At the HSE06 level, MoMnBa2O6 [Fm-3m] shows a calculated HOMO-LUMO gap of 0.137 eV and a highest spin moment of any atom of 4.449 Bohr magnetons. Experimentally, it has an ordered moment of 4.04 μB (cubic rock-salt-ordered double perovskite, powder, for Mn, neutron diffraction).